DFT results

formula; symmetry; case; functional; atomic volume [Å3/atom]; measured
cubic HfRuRhGa; F-43m; +3% biaxial strain in the (001) plane; SCAN; 15.4; -
monoclinic CdZnTe2; Cm; -; DFT-PBEsol; 30.9; -
orthorhombic Mg3WP3; Cmcm; -; DFT-r2SCAN; 18.4; -
orthorhombic Y4Te3Se5; Fmm2; -; DFT-HSE06; 25.1; -
rhombohedral Sc3Al2AgSe8; R3m; -; DFT-HSE06; 23.9; -
monoclinic In4SSe; C2/m; +2% biaxial strain in the (001) plane; DFT-PBEsol; 25.6; -
trigonal Zr2TaSiC4; P3m1; +3% biaxial strain in the (11-20) plane; DFT-r2SCAN; 14.8; -
YFe2Ga2C; P4/mmm; +3% biaxial strain in the (001) plane; DFT (LDA); 13.4; -
monoclinic Na2SrI4; C2/m; -; MS1; 42.1; -
In2ScAlAs4; R3m; -; DFT-HSE06; 27.0; -
tetragonal WRu3Al2; P4/mmm; -1% biaxial strain in the (100) plane; DFT-r2SCAN; 13.7; -
MnP-type nickel germanide; -; -3% uniaxial strain along [010]; r²SCAN+rVV10; 13.1; unstrained NiGe (Pnma): volume 13.40 Å³/atom (diffraction)
trigonal CsTiO6I; P312; -; DFT-PBEsol; 17.3; -
orthorhombic MgPt5; Cmmm; +1.5% uniaxial strain along [100]; DFT-r2SCAN; 15.3; -
rhombohedral KTlO2; R-3m; -; SevenNet-l3i5 (machine-learned potential); 16.5; -
tetragonal PdIr7Si4; I-42m; -; HSE12; 14.5; -
Ca3Cd2Cu2As4; P-3m1; -; DFT-PBEsol; 21.0; -
cubic silicon; Ia-3; -; optPBE-vdW; 18.8; volume 18.26 Å³/atom (diffraction)
trigonal Cd4HgZnS6; P3m1; -; DFT (LDA); 23.3; -
tetragonal Cd2AgAlTe4; I-42m; -; PET-OMAD-S (machine-learned potential); 32.1; -
HfTi2V6Mn3; Immm; -1.2% biaxial strain in the (001) plane; DFT-r2SCAN; 13.4; -
V2Mo3; Fmmm; -; BEEF-vdW; 14.8; -
HfZrZnGa; I-4m2; -; MS-B86bl; 18.1; -
hexagonal YFI2; P63/mmc; -; HSE06+D3; 28.7; -
triclinic Zn4Si3GeN8; P1; at 6 GPa; PET-MAD-S 1.6 (machine-learned potential); 10.2; -
Sr4SnTe5; I4/mmm; -1.5% uniaxial strain along [001]; SG4; 34.7; -
Eu2PdPtGe6; Amm2; -; HSEsol; 19.6; -
orthorhombic Sn3Ge5; Amm2; -; DFT-r2SCAN; 27.4; -
Ca4NBiTe; Cmcm; -; r²SCAN+rVV10; 26.2; -
cubic Cu3AuSn4Sb4; P-43m; -; DFT-r2SCAN; 23.9; -
monoclinic Sc4SbTe4; C2/m; -2% uniaxial strain along [001]; PET-MAD-S 1.6 (machine-learned potential); 27.8; -
NiSnF6; R-3; at 5 GPa; MACE-MPA-0 (machine-learned potential); 12.1; NiSnF6 (R-3) at ambient pressure: volume 13.18 Å³/atom (diffraction)